DFT results

Task: estimate the PBE result for SiPN3 (space group Amm2).
Answer: directionally averaged hole effective mass (harmonic mean) 0.757 m_0

Task: estimate the SevenNet-l3i5 (machine-learned potential) result for Pd2Ni2SiGe3 (space group Pm) (+2% biaxial strain in the (001) plane).
Answer: average volume per atom 14.9 Å³/atom

Task: estimate the PBE+D3(BJ) result for GaAlO3 (space group Cm) (+0.5% (001) biaxial strain).
Answer: directionally averaged hole effective mass (harmonic mean) 4.170 m_0

Q: What does MACE-MPA-0 (machine-learned potential) give for Mg2Co3Cu3C2 (space group P-4m2)?
A: The formation enthalpy is 0.10 eV atom⁻¹.

Q: What does LDA give for MgZnS2 (space group P-4m2)?
A: The calculated smallest direct gap is 2.576 eV.

Task: estimate the PBEsol result for RuCoNiAl6 (space group P-3m1) (P-3m1 order with 33% unlike pairs).
Answer: crystal density 4.578 g/cc, average nearest-neighbor distance 2.436 Å, unit-cell edge length a 4.014 Å and c lattice constant 19.79 Å

Task: estimate the PET-OMat-S (machine-learned potential) result for WTi3C4 (space group R-3m) (+2% (0001) biaxial strain).
Answer: average volume per atom 10.5 Å³/atom

Q: What does MACE-MPA-0 (machine-learned potential) give for WHfO4 (space group Cmmm) (external pressure of 8 GPa) (remark: doubtful: it relaxed to a cell whose proportions differ from the given one's by over 8%)?
A: The average volume per atom is 12.2 Å³/atom.

Q: What does rev-vdW-DF2 give for YGe2SbTe5 (space group P3m1) (external pressure of 2 GPa)?
A: The unit-cell edge length a is 4.215 Å, the c lattice constant is 16.96 Å, the crystal density is 6.324 g/cc, the average nearest-neighbor distance is 2.949 Å, the shortest bond length from Te to its first coordination sphere is 2.890 Å and the first-shell Te bond distance (max.) is 3.226 Å.

Task: estimate the r2SCAN result for rock-salt YSb (space group Fm-3m).
Answer: average volume per atom 30.0 Å³/atom
Experimentally, it has a volume of 29.28 Å³/atom (diffraction).

Task: estimate the PBE+D4 result for Mg3ZnO4 (space group Pm-3m).
Answer: average volume per atom 9.5 Å³/atom

Q: What does PBE give for Mg2CdZn5Se8 (space group R3m)?
A: The calculated energy band gap is 0.96 eV.

Q: What does PET-MAD-S 1.6+D3(BJ) (machine-learned potential) give for HgFI (space group P-4m2) (remark: without LO-TO splitting)?
A: The top zone-centre optical mode is 356 cm^-1.

Task: estimate the GFN1-xTB (tight binding) result for WZ indium monoarsenide.
Answer: average volume per atom 28.1 Å³/atom
Experiment gives InAs (F-43m) a volume of 27.79 Å³/atom (diffraction).

Task: estimate the TPSS result for SnPbSSe (space group Pm) (ε_[010] = -0.75%, uniaxial) (remark: doubtful: the k-points may have missed a band edge, or a crossing of bands).
Answer: directionally averaged hole effective mass (harmonic mean) 0.375 m_0

Q: What does PBE give for AgIn2 (space group I4/mmm) (external pressure of 1 GPa)?
A: The average DOS within approximately ±0.2 eV of the Fermi level is 0.431 states/eV per atom and the mean Fermi velocity ⟨vF⟩ is 11.54 10⁵ m/s.

Task: estimate the r2SCAN result for Pt2Mo-type VNi2 (space group Immm).
Answer: unit-cell edge length a 2.506 Å, b 3.533 Å, c lattice constant 7.542 Å, crystal density 8.372 g/cc, average nearest-neighbor distance 2.496 Å and shortest bond length from V to its first coordination sphere 2.502 Å
Measurements on it find a = 2.559, b = 3.549, c = 7.641 Å (diffraction, on the paper's own axes).

Task: estimate the PBE result for Ge3Si3N8 (space group P-6) (+3.6% (0001) biaxial strain).
Answer: electron band mass 0.32 m_0

Q: What does r2SCAN give for SrBaOsO4 (space group I4mm)?
A: The average DOS within approximately ±0.2 eV of the Fermi level is 0.424 states/eV per atom.

Q: What does PBE give for a 2D form of VWS2Se2 (cell parameters taken from NbWS2Se2) (remark: doubtful: the average over energy may be far from the value at the Fermi level itself, and can even change the other way)?
A: The average DOS within approximately ±0.2 eV of the Fermi level is 0.451 states/eV per atom.

Task: estimate the MACE-MPA-0 (machine-learned potential) result for Fe2SSe (space group P-6m2).
Answer: average volume per atom 14.1 Å³/atom

Task: estimate the PBEsol result for CSi3O8 (space group R3m) (remark: without LO-TO splitting).
Answer: top zone-centre optical mode 1342 cm^-1

Task: estimate the PBEsol result for TaSbO5 (space group Pm) (-4.5% (001) biaxial strain).
Answer: low-frequency dielectric constant 14.7

Task: estimate the PET-MAD-S 1.6 (machine-learned potential) result for Sr4AlSbO8 (space group C2/m) (remark: without LO-TO splitting).
Answer: top zone-centre optical mode 797 cm^-1

Task: estimate the SCAN result for metallic silver (Ag) (space group R-3m) (remark: doubtful).
Answer: mean Fermi velocity ⟨vF⟩ 13.55 10⁵ m/s

Q: What does MACE-MPA-0 (machine-learned potential) give for zirconium(IV) selenide (ZrSe2) (space group P42/nmc)?
A: The average volume per atom is 24.4 Å³/atom.

Q: What does MACE-MPA-0 (machine-learned potential) give for Ni3Au3InSn (space group Pmm2)?
A: The average volume per atom is 17.8 Å³/atom.

Task: estimate the PET-OMat-S (machine-learned potential) result for TaNbVN3 (space group P-6m2) (14% unlike-species pairs, P-6m2 ordering).
Answer: average volume per atom 10.3 Å³/atom

Task: estimate the PBE result for a 2D form of Mo2SSe3.
Answer: calculated energy band gap 1.60 eV

Q: What does HSE06 give for Pb2HfSnO6 (space group P4/mmm)?
A: The calculated energy band gap is 3.56 eV.

Task: estimate the PBEsol result for BaH2 (space group Pnma) (-1.2% uniaxial strain along [100]).
Answer: unit-cell edge length a 6.552 Å, b 4.125 Å, c lattice constant 7.717 Å, crystal density 4.438 g/cc, average nearest-neighbor distance 2.624 Å and shortest bond length from Ba to its first coordination sphere 2.549 Å
When BaH2 (Pnma) is measured, a = 6.792, b = 4.168, c = 7.858 Å (diffraction, on the paper's own axes). When unstrained BaH2 (Pnma) is measured, the density is 4.16 g/cm³.

Task: estimate the GFN1-xTB (tight binding) result for SnSi5C6 (space group P3m1) (external pressure of 4.5 GPa).
Answer: electron band mass 0.73 m_0